Li2Cu (R3m, No. 160) by GGA-PBE => crystallographic density Dx 3.019 g/cm^3, average nearest-neighbor distance 2.656 Å, lattice constant a 2.674 Å, average distance from the Cu site to its 12 nearest neighbors 2.665 Å
LiAlI4, sheet, on the lattice of LiFeI4 by DFT-LDA => average nearest-neighbor distance 2.719 Å, thickness d from the bottommost to the topmost atom 3.247 Å, average distance from the Al site to its 6 nearest neighbors 2.743 Å
NaCrTeS4 (P2/m) by GGA-PBEsol => largest atomic spin magnetic moment 2.696 Bohr magnetons
demicheleite-(Cl) (bismuth thiochloride) (Pnma, No. 62), +0.5% biaxial strain in the (001) plane by r²SCAN+D3(BJ) => cell volume per atom 25.8 Å3/atom [experimental value: unstrained BiSCl (Pnma): volume 25.79 Å³/atom (diffraction)]